Task: estimate the LDA result for AuSn4 in Ccce, #68.
Answer: formation enthalpy -0.1 eV atom⁻¹
As measured, AuSn4 (η, PtSn4 type, Aea2) has a formation enthalpy of -39.5 kJ/mol, or -0.0819 eV/atom.

Q: What does PET-OMAD-S (machine-learned potential) give for YScSi2O7 in C2, #5 (under biaxial strain of -1% in the (001) plane)?
A: The total energy per atom referenced to zero strain is 1.637 meV per atom and the mean in-plane stress (negative in compression) is -2.164 GPa.

Q: What does PW91 give for Sc2Fe3Ga in P63/mmc, #194?
A: The DOS within ~0.4 eV of E_F is 0.916 states/eV per atom, the spin polarization near the Fermi level is -28.60 % and the maximum site-projected spin moment is 1.760 μ_B.

Task: estimate the PBE+U result for ilmenite NiTiO3 (+2.4% strain along [1-100], no Poisson relaxation).
Answer: maximum site-projected spin moment 1.751 μ_B
In experiments on unstrained NiTiO3 (R-3), the ordered moment is 2.3 μB (for Ni, neutron diffraction).

Task: estimate the r²SCAN+D3(BJ) result for TaPI in P-6m2 (+1.5% shear strain between [11-20] and [1-100]).
Answer: calculated bandgap energy 0.0 eV

Q: What does GFN1-xTB (tight binding) give for GeSi3 in Cmcm?
A: The Voigt–Reuss–Hill shear modulus is 42.38 GPa, the polycrystalline Young's modulus (Hill) is 108.2 GPa, the VRH Poisson's ratio is 0.276, the estimated Vickers hardness (empirical correlation) is 6.400 GPa, the longitudinal acoustic velocity (polycrystalline average) is 6.893 km s⁻¹ and the polycrystalline shear wave velocity is 3.833 km s⁻¹.

Task: estimate the PBEsol result for TaSi2 in Fddd, #70.
Answer: V/N 14 A^3/atom
As measured, TaSi2 (P6422) has a volume of 14.47 Å³/atom (diffraction).

Q: What does LDA give for Sb2Ge2Se2S3 in P3m1, #156?
A: The V/N is 22 A^3/atom.

Task: estimate the PET-OMAD-S (machine-learned potential) result for TiSO5 in Pnma, #62 (under biaxial strain of +0.8% in the (100) plane).
Answer: V/N 14 A^3/atom
In experiments on unstrained TiSO5 (Pnma), the volume is 12.95 Å³/atom (298 K, diffraction).

Q: What does PBEsol give for YNi2B2Ge in I4/mmm, #139?
A: The ρ is 6.451 g/cc, the average nearest-neighbour interatomic distance is 2.151 Å, the cell length a is 3.938 Å, the unit-cell parameter c is 9.979 Å and the average distance from the Ge site to its 2 nearest neighbors is 2.047 Å.

Q: What does PBEsol give for LiAl in Fd-3m, #227 (keeping the LiGa lattice)?
A: The DOS within ~0.2 eV of E_F is 0.171 states/eV per atom and the average band velocity magnitude at E_F is 5.242 10⁵ m/s.

Task: estimate the PBEsol result for In3AsSb2 in Imm2, #44 (at 4 GPa).
Answer: distance from arsenic to the furthest atom in its first coordination sphere 2.612 Å and volume change -6.992 %

Task: estimate the GFN1-xTB (tight binding) result for CuPt-ordered InGaP2 in R3m (+0.5% uniaxial strain along [0001]) (remark: without LO-TO splitting).
Answer: highest optical phonon frequency at Γ 342 1/cm
Experimentally, unstrained InGaP2 (alloy, F-43m) has a highest zone-centre phonon of 372 cm⁻¹ (infrared transmission).

Task: estimate the rev-vdW-DF2 result for CsRbBiTlCl6 in F-43m, #216.
Answer: formation enthalpy -1.6 eV atom⁻¹

Q: What does PBEsol give for Ta4Nb4SiCN4 in C222 (-4.5% biaxial strain in the (001) plane)?
A: The distance from carbon to the furthest atom in its first coordination sphere is 2.120 Å and the strain perpendicular to the (001) plane is 3.998 %.

Q: What does PBEsol give for TiMoC2 in P4/mmm, #123?
A: The V/N is 10 A^3/atom.